First-principles data

Calculations on ZnGeN₂ [P3m1, #156] (+0.8% [112̄0] uniaxial strain) with B3LYP yield a calculated band gap of 0.69 eV. Experimentally, unstrained ZnGeN2 (Pna21) has a band gap of 3.2 eV.

With MACE-MPA-0 (machine-learned potential), we obtain for B2 NbRu [Pm-3m] (remark: without LO-TO splitting) a highest zone-center phonon frequency of 115 cm⁻¹.

With PBEsol, we obtain for PbGe [P6₃mc, #186] a volume of 31.3 Å³ per atom.

Calculations on Zn₄RbAs₃ [P4/mmm, #123] (under biaxial strain of +0.75% in the (001) plane) with PBE yield a strain normal to the (001) plane of -0.539 %.

With PBE, we obtain for AuPdZn2 [Fm-3m] a formation energy of -0.38 eV per atom.

Calculations on TaWMo2 [P2/m] with EAM (force field) yield a volume of 16.2 Å³ per atom.

Calculations on Sn₃Ge₃Si₂ [Pmm2, #25] (+2% [010] uniaxial strain) with GFN1-xTB (tight binding) yield an energy relative to the unstrained cell of 2.277 meV/atom and a uniaxial stress, positive in tension of 1.361 GPa.

With PBE, we obtain for 2H-AlP a density of 2.306 g/cm³, a mean distance to the nearest neighbour of 2.382 Å, a lattice constant a of 3.887 Å, a lattice constant c of 6.380 Å and a mean distance from the Al site to its 4 nearest neighbours of 2.384 Å. In experiments on AlP (F-43m), the density is 2.424 g/cm³.

Calculations on Al₂MgS₄ [Pnma, #62] (under biaxial strain of +2.25% in the (010) plane) with PBEsol yield a longest distance from S to its first shell of neighbours of 2.648 Å and a strain normal to the (010) plane of -1.422 %.

Calculations on rock-salt TiC [Fm-3m] (at 2 GPa) with LDA yield a calculated band gap of 0.00 eV.

With AM05, we obtain for Nb₅Ta₅Si₆ [I4̄, #82] (under biaxial strain of +0.8% in the (001) plane) a density of states within about 0.4 eV of the Fermi level of 0.402 states/eV per atom.

Calculations on Co₂Ru₂TiTa [Imm2, #44] (under biaxial strain of -3% in the (010) plane) with LDA yield a density of states within about 0.2 eV of the Fermi level of 1.214 states/eV per atom.

With MEAM (force field), we obtain for bcc Fe [Im3̄m, #229] (under biaxial strain of +4.5% in the (111) plane) an energy relative to the unstrained cell of 49.50 meV/atom and a mean in-plane stress, positive in tension of 13.73 GPa.

Calculations on Cd3HgS4 [P3m1] (-2% uniaxial strain along [11-20]) with PBE0@PBE yield a calculated smallest direct gap of 2.125 eV.

Calculations on VCa₃Se₄ [Pm3̄m, #221] with HSE06 yield a net magnetic moment of 0.00 μB per atom.

With TPSS, we obtain for MoP [P6₃/mmc, #194] (initial space group P63mc) a calculated band gap of 0.00 eV. Measurements on MoP (P-6m2) find a band gap of 0 eV (a metal, no gap).

With PBEsol, we obtain for In₂Fe₃ [R3̄m, #166] (under biaxial strain of +1% in the (0001) plane) a volume of 15.5 Å³ per atom.

With MACE-MPA-0 (machine-learned potential), we obtain for Al₃NAs₂ [P3m1, #156] a formation energy of -0.48 eV per atom.

With PBEsol, we obtain for TaOTe [Pmn21] (at 2.5 GPa) a volume of 17.3 Å³ per atom.

Calculations on Sn₃GeSi₂N₈ [Pm, #6] with PET-MAD-S 1.6 (machine-learned potential) yield a volume of 13.5 Å³ per atom.

With LDA, we obtain for AlInCuCr [P4mm, #99] (remark: not the ground state) a net magnetic moment of 0.57 μB per atom.

Calculations on Cu2O [Pn-3m] (+2.4% biaxial strain in the (111) plane, other dimensions held) with SevenNet-0+D3(BJ) (machine-learned potential) yield a lowest optical phonon at the zone centre (negative if imaginary) of -31.26 cm⁻¹.

With PBE, we obtain for C14 Fe₂Sc [P6₃/mmc, #194] (cell parameters taken from TaFe₂) a density of states within about 0.4 eV of the Fermi level of 0.926 states/eV per atom, a spin polarisation near the Fermi level of 3.52 % and a largest spin moment on one atom of 1.436 μB.

With r2SCAN+D3(BJ)-ATM, we obtain for SbInSe₂Te [R3m, #160] (remark: doubtful: it includes the strain energy of another functional's geometry) a formation energy of -0.35 eV per atom.

Calculations on ZrHfC₂ [P4/mmm, #123] with PET-OMat-S (machine-learned potential) yield an energy relative to the R-3m order of 2.001 meV/atom.

With GFN1-xTB (tight binding), we obtain for Ga₅InN₆ [P31m, #157] a volume of 13.5 Å³ per atom.

Calculations on Al₂Ce₂GeSi [Imm2, #44] (+2% [001] uniaxial strain) with PBE yield a lattice constant a of 4.196 Å, a lattice constant b of 4.214 Å, a lattice constant c of 15.02 Å, a density of 5.438 g/cm³, a mean distance to the nearest neighbour of 2.707 Å and a shortest distance from Al to its first shell of neighbours of 2.441 Å.

With PBE+D3(BJ), we obtain for HgCdBr₄ [P4̄m2, #115] a mean electronic relative permittivity of 4.313.

Calculations on B1 KI with r2SCAN yield a hole mass (harmonic mean over directions) of 1.106 m_e and a melting point of 850.2 K. Experimentally, it has a melting point of 958 K.

With rSCAN, we obtain for Se [Pmc21] (at 4 GPa) (remark: doubtful: it includes the strain energy of another functional's geometry) an enthalpy relative to the P3221 structure of 125.3 meV/atom.

With LDA, we obtain for NiFeP₂I₂ [Pm, #6] (under 6 GPa) a calculated band gap of 0.00 eV.

With PBEsol, we obtain for PbNa [P4/mmm, #123] a density of states within about 0.2 eV of the Fermi level of 0.443 states/eV per atom.